Simulation summary

Calculations on CaSrTi$_2$O$_6$ in Pmm2 (under biaxial strain of -1% in the (001) plane) with DFT (r2SCAN) yield an atomic volume of 11.8 Å³/atom. Calculations on AgCu3Ni2Sn2 in Pmm2 (+1.5% uniaxial strain along [100]) with PET-OMat-S (machine-learned potential) yield an atomic volume of 14.7 Å³/atom. With DFT (r2SCAN), we obtain for Sc$_2$Ti$_2$O$_7$ in C2/m (under biaxial strain of -0.75% in the (010) plane) an atomic volume of 13.1 Å³/atom. With r²SCAN+rVV10, we obtain for niobium iron antimonide half-Heusler an atomic volume of 17.2 Å³/atom. Experiment gives unstrained InAs (F-43m) a volume of 27.79 Å³/atom (diffraction). With DFT-LDA, we obtain for B1 indium arsenide (under biaxial strain of -0.8% in the (111) plane) an atomic volume of 21.7 Å³/atom. Calculations on CdHgSSe in Pmm2 with Stillinger-Weber (force field) yield an atomic volume of 26.4 Å³/atom. Calculations on GaAl$_2$N$_3$ in P-3m1 with SevenNet-l3i5 (machine-learned potential) yield an atomic volume of 8.8 Å³/atom. Calculations on Y$_3$ScCu$_4$ in Im-3m with DFT (r2SCAN) yield an atomic volume of 19.8 Å³/atom. With PET-OMAD-S (machine-learned potential), we obtain for Sc$_2$AgTiN$_4$ in P-6m2 (under biaxial strain of -1% in the (0001) plane) an atomic volume of 12.6 Å³/atom. Calculations on KVOTe in Pmm2 with DFT (PBEsol) yield an atomic volume of 25.3 Å³/atom. With DFT (PBEsol), we obtain for PtRu$_3$ in R-3m an atomic volume of 13.8 Å³/atom. With DFT (r2SCAN), we obtain for hexagonal ClCs2PSn in P-6m2, hexagonal an atomic volume of 42.1 Å³/atom. With DFT (PBEsol), we obtain for Tl$_3$Br$_2$I in P-6m2 an atomic volume of 36.9 Å³/atom. With PET-MAD-S 1.6 (machine-learned potential), we obtain for PdNiGe$_2$ in Pmn2$_1$ an atomic volume of 14.8 Å³/atom. As measured, ScN (Fm-3m) has a volume of 10.94 Å³/atom (diffraction). With PBE+rVV10L, we obtain for B1 scandium nitride an atomic volume of 11.4 Å³/atom. With DFT (PBEsol), we obtain for Zr$_3$TiSe$_8$ in Pmm2 an atomic volume of 25.7 Å³/atom. Calculations on CdZn$_2$S$_3$ in P3m1 with SevenNet-l3i5 (machine-learned potential) yield an atomic volume of 22.1 Å³/atom. Calculations on CsSnClI$_2$ in P4/mmm (2 GPa) with DFT (PBE) yield an atomic volume of 40.9 Å³/atom. Experiment gives NiB (Cmcm) a volume of 8.02 Å³/atom (diffraction). Calculations on NiB in Pnma with PET-OMat-S (machine-learned potential) yield an atomic volume of 8.0 Å³/atom. In the lab, BaTiO3 (Pm-3m) shows a volume of 13.61 Å³/atom (diffraction). With DFT (PBEsol), we obtain for cubic BaTiO3 in Pm-3m an atomic volume of 12.6 Å³/atom. With MACE-MPA-0 (machine-learned potential), we obtain for Mg$_2$ZrTiO$_6$ in I4/m an atomic volume of 11.8 Å³/atom. With DFT (r2SCAN), we obtain for InAgTi$_2$O$_6$ in I-42m an atomic volume of 11.1 Å³/atom. Calculations on CdHgSTe in P4/mmm with DFT (PBEsol) yield an atomic volume of 23.9 Å³/atom. With SevenNet-l3i5 (machine-learned potential), we obtain for HfWMo2N4 in C2/m, No. 12 (+1% biaxial strain in the (001) plane) an atomic volume of 10.8 Å³/atom. Calculations on Cs$_2$Ge$_2$Br$_3$I$_3$ in Cm (under biaxial strain of -1.2% in the (001) plane) with DFT (PBEsol) yield an atomic volume of 36.7 Å³/atom. With DFT (PBE), we obtain for NbWSi$_4$ in Amm2 (under biaxial strain of +1.5% in the (010) plane) an atomic volume of 14.7 Å³/atom. With PET-OMat-S (machine-learned potential), we obtain for TiRuCoNi in F-43m an atomic volume of 12.9 Å³/atom. Calculations on Mo3ReS8 in P-6m2, No. 187 (at 3 GPa) with GFN1-xTB (tight binding) (remark: doubtful: it relaxed to a cell whose proportions differ from the given one's by over 8%) yield an atomic volume of 16.9 Å³/atom. Calculations on cadmium metastannate (CdSnO$_3$) in Cm (under biaxial strain of +2% in the (100) plane) with MACE-MPA-0 (machine-learned potential) yield an atomic volume of 13.5 Å³/atom. Calculations on InAlSb$_2$ in P3m1 (under biaxial strain of -0.5% in the (0001) plane) with PET-OMAD-S+D3(BJ) (machine-learned potential) yield an atomic volume of 30.4 Å³/atom. In the lab, unstrained SiO2 (P3221) shows a volume of 12.54 Å³/atom (diffraction). With DFT (PBEsol), we obtain for silica (SiO$_2$) in Cmce (uniaxial strain ε = +1.5% along [010]) an atomic volume of 17.6 Å³/atom. Calculations on CdSn$_5$O$_6$ in Cm (uniaxial strain ε = -1.5% along [100]) with PBE+D3(BJ) yield an atomic volume of 17.2 Å³/atom.